DFT results

We ran optB86b-vdW on BiCuSBr2 (Cmcm) and found that its heat of formation is -0.47 eV per atom.

We ran r2SCAN+U on Fe4BaNaO8 (P-31m) and found that its heat of formation is -1.81 eV per atom.

We ran r2SCAN on ReF4 (I4/mmm) and found that its calculated E_g^dir is 1.54 eV.

When Al3FeO6 (Cm) is calculated with r2SCAN+U, the maximum local moment m_max is 3.98 μB, the μ_0M is 0.00 T and the energetic preference for ferromagnetism over the lowest-lying alternative ordering is -9 meV per magnetic atom.

When Cr3O8 (P-1) is calculated with r2SCAN+U, the net magnetic moment μ is 0.00 μ_B/atom.

We ran r2SCAN+rVV10 on CsAu3Te2 (P-3m1) and found that its mass density is 8.14 g/cm3, its E_hull (compound itself excluded from the hull) is 40 meV atom⁻¹ and its cohesion energy is 3.25 eV per atom.

When NiCrO3 (P-1) is calculated with r2SCAN+U, the calculated E_g^dir is 0.81 eV.

When FeVO3 (Pna21) is calculated with r2SCAN, the maximum local moment m_max is 3.55 μB, the μ_0M is 0.00 T and the energetic preference for ferromagnetism over the lowest-lying alternative ordering is -145 meV per magnetic atom. When FeVO3 (phase not stated) is measured, the saturation moment per atom is 0.03 μB (4.2 K, at 11 kG, weak net moment, vibrating coil magnetometer).

When KSnAs (P63mc) is calculated with r2SCAN+rVV10, the net magnetic moment μ is 0.00 μ_B/atom.

We ran r2SCAN+rVV10 on PaCl3F2 (C2/m) and found that its net magnetic moment μ is 0.00 μ_B/atom.

We ran HSE06 on HfMgLi2O4 (I-4m2) and found that its calculated E_g^dir is 5.45 eV.

We ran r2SCAN+rVV10 on CaKAs (P63/mmc) and found that its net magnetic moment μ is 0.00 μ_B/atom.

When TiRb2Sb2S6 (P-1) is calculated with DD-r2SCANH with spin-orbit coupling, the calculated bandgap energy is 1.42 eV.

We ran PBE on BeLiN (P213) and found that its modulus of elasticity in shear is 84 GPa and its modulus of elasticity is 203 GPa.

We ran PBEsol on XA-type AlMnTi2 and found that its volume per atom is 14.5 Å³/atom.

We ran r2SCAN+U on PtCo3O6 (R3) and found that its mass density is 7.82 g/cm3, its E_hull (compound itself excluded from the hull) is 99 meV atom⁻¹ and its N(E_F) is 0.23 per eV per atom.

We ran an optimally tuned hybrid on Be2MgH6 (C2) and found that its calculated bandgap energy is 8.19 eV.

We ran r2SCAN on SrSbI (P4/nmm) and found that its mass density is 5.39 g/cm3, its cohesion energy is 3.27 eV per atom and its N(E_F) is 0.19 per eV per atom.

When GaAuGd (Imm2) is calculated with r2SCAN, the modulus of elasticity in shear is 50 GPa and the modulus of elasticity is 128 GPa.

When Zn2BaF6 (P63/mcm) is calculated with r2SCAN, the net magnetic moment μ is 0.00 μ_B/atom.

When Ga3CuGd (I4mm) is calculated with r2SCAN, the mass density is 8.03 g/cm3, the E_hull (compound itself excluded from the hull) is -31 meV atom⁻¹, the cohesion energy is 3.82 eV per atom and the N(E_F) is 0.23 per eV per atom.

When TiMnN2 (P4/mmm) is calculated with r2SCAN, the mass density is 5.79 g/cm3, the E_hull (compound itself excluded from the hull) is -3 meV atom⁻¹, the cohesion energy is 5.64 eV per atom and the N(E_F) is 0.34 per eV per atom.

We ran HSE06 on GaAuTe2 (I-42m) and found that its calculated E_g^dir is 1.24 eV.

We ran r2SCAN+U on MnYO3 (R3) and found that its calculated E_g^dir is 0.42 eV. Experimentally, MnYO3 (P63cm) has an optical gap of 1.35 eV (powder, absorption edge).